DFT results

crystal & space group & case & functional & result & lab value \\
\hline
magnesium bromide & P6$_{3}$mc & cell parameters taken from MgCl$_{2}$ & r2SCANh & calculated min. direct gap 6.414 eV & unstrained MgBr2 (P-3m1): band gap 8.2 eV \\
CdHg$_{3}$Se$_{5}$Zn & Imm2 & at a pressure of 8 GPa & HSE06 & calculated min. direct gap 0.785 eV & - \\
tantala & Cmmm & +3.6% biaxial strain parallel to (100) & HSE06 & calculated min. direct gap 4.041 eV; strain energy 54.09 meV/atom; average in-plane normal stress (+ tensile, − compressive) 16.34 GPa & unstrained Ta2O5 (Amm2): band gap 4.0 eV (powder, diffuse reflectance) \\
Ra$_2$NaO$_6$Br & No. 225 & (001) plane strained biaxially by -1.5% & N12-SX & calculated min. direct gap 2.887 eV; strain energy 3.378 meV/atom; average in-plane normal stress (+ tensile, − compressive) -2.261 GPa & - \\
pyrite titanium dioxide & - & - & r2SCAN & calculated min. direct gap 2.121 eV & TiO2 (anatase, I41/amd): smallest direct gap 3.98 eV (experiment quoted from earlier work) \\
BO$_{4}$V & I4$_{1}$/amd & cell parameters taken from BTaO$_{4}$ & DSH & calculated min. direct gap 2.213 eV & - \\
chalcopyrite copper aluminum diselenide & - & - & evGW0@r2SCAN & calculated min. direct gap 2.036 eV & band gap 2.7 eV \\
ordered Si$_{0.5}$Ge$_{0.5}$ & P$\bar{4}$m2 & +1% axial strain in the [100] direction & HSE06 & calculated min. direct gap 1.032 eV & - \\
lanthanum scandate & R$\bar{3}$ & - & GAM & calculated min. direct gap 3.364 eV & LaScO3 (Pnma): band gap 6.0 eV (onset of optical conductivity) \\
TlBr2I & C2/m & - & HISS & calculated min. direct gap 3.143 eV & - \\
As$_{2}$MgO$_{6}$ & P$\bar{3}$1m & -2.4% axial strain in the [11$\bar{2}$0] direction & LDA & calculated min. direct gap 2.879 eV & - \\
CrVO4-type gallium phosphate & Cmcm & - & PBEsol+U & calculated min. direct gap 3.520 eV & GaPO4 (P3121): band gap 7.1 eV \\